{"formula": "TlInSnS4", "sg": "Pmma", "xc": "r2SCAN meta-GGA", "energy liberated on incorporation of O2 [eV per molecule]": 4.00, "first-step O2 uptake by mass [%]": 5.7}
{"formula": "NaLu2TaO6", "sg": "R3", "xc": "r2SCAN+rVV10", "cell volume per atom [Å^3/atom]": 12.7}
{"formula": "K3GaF6", "sg": "Fm-3m", "xc": "HSE06 hybrid DFT", "formation enthalpy [eV/atom]": -2.91}
{"formula": "Na2GeO3", "sg": "C2/c", "case": "spin polarization neglected", "xc": "r2SCAN meta-GGA", "formation enthalpy [eV/atom]": -1.88}
{"formula": "LiInGeSe4", "sg": "I-4", "xc": "r2SCAN+rVV10", "cell volume per atom [Å^3/atom]": 26.7}
{"formula": "Zr7Mn2Te2", "sg": "Imm2", "xc": "r2SCAN meta-GGA", "cell volume per atom [Å^3/atom]": 21.9}
{"formula": "Ca2PN3", "sg": "Cmce", "xc": "the RPA on the volume (on PBEsol's orbitals)", "RPA atomic volume [Å^3/atom]": 12.59}
{"formula": "BaCoIO6", "sg": "P312", "xc": "DFT (PBE)", "net spin moment [μB/atom]": 0.00}
{"formula": "ZrB2", "sg": "Cmmm", "case": "spin polarization neglected", "xc": "DFT (PBE)", "formation enthalpy [eV/atom]": -0.96, "measured": "ZrB2 (P6/mmm): formation enthalpy -292.9 kJ/mol (298 K, vapour pressure)"}
{"formula": "NaCrZrF7", "sg": "Cmcm", "xc": "r2SCAN+U", "remark": "the magnetic order is undecided", "largest atomic magnetic moment [μ_B]": 3.12, "net magnetization [T]": 0.00, "ferromagnetic stabilization energy relative to the lowest competing magnetic order [meV per magnetic atom]": 0.0}
{"formula": "BaLuRu4Ge4", "sg": "P4/mmm", "xc": "r2SCAN meta-GGA", "crystallographic density Dx [g/cc]": 8.66, "cohesive energy (E_coh) [eV/atom]": 5.28, "electronic density of states at the Fermi level N(EF) [per eV per atom]": 0.417}
{"formula": "NaSrAgC4", "sg": "Cmcm", "xc": "r2SCAN meta-GGA", "cell volume per atom [Å^3/atom]": 19.9}
{"formula": "Ba5Ti3O11", "sg": "Amm2", "xc": "HSE06 hybrid DFT", "theoretical energy band gap [eV]": 3.70}
{"formula": "Ba4Cu3SbO12", "sg": "R-3m", "xc": "r2SCAN meta-GGA", "net spin moment [μB/atom]": 0.00}
{"formula": "Ra4SrUO8", "sg": "P-1", "xc": "r2SCAN meta-GGA", "formation enthalpy [eV/atom]": -3.05}
{"formula": "Ta3Mn3C", "sg": "P-31m", "xc": "r2SCAN meta-GGA", "largest atomic magnetic moment [μ_B]": 3.82, "net magnetization [T]": 0.00, "abs(P(EF)) [%]": 0.0, "ferromagnetic stabilization energy relative to the lowest competing magnetic order [meV per magnetic atom]": -32}
{"formula": "Cs3BP2", "sg": "C2/c", "xc": "r2SCAN+rVV10", "cell volume per atom [Å^3/atom]": 36.0, "measured": "volume 36.78 Å³/atom (diffraction)"}
{"formula": "Hf2BN", "sg": "Cmcm", "xc": "r2SCAN meta-GGA", "formation enthalpy [eV/atom]": -1.34}
{"formula": "Ruddlesden–Popper K2La2Ti3O10", "xc": "r2SCAN+rVV10", "crystallographic density Dx [g/cc]": 4.95, "energy above the convex hull of competing phases [meV per atom]": -3, "cohesive energy (E_coh) [eV/atom]": 6.53}
{"formula": "K3Cu3P2", "sg": "R-3m", "xc": "HSEsol", "formation enthalpy [eV/atom]": -0.39}
{"formula": "La2ZnAs4", "sg": "I-4m2", "xc": "r2SCAN meta-GGA", "cell volume per atom [Å^3/atom]": 23.9}
{"formula": "LiSr2Mn2Sb4", "sg": "P4mm", "xc": "r2SCAN meta-GGA", "theoretical energy band gap [eV]": 0.00}
{"formula": "Rb4LiAgO4", "sg": "C2/m", "xc": "HSE06 hybrid DFT", "theoretical energy band gap [eV]": 2.76}
{"formula": "Th(BH4)4", "sg": "I-42m", "xc": "r2SCAN+rVV10", "cell volume per atom [Å^3/atom]": 7.2}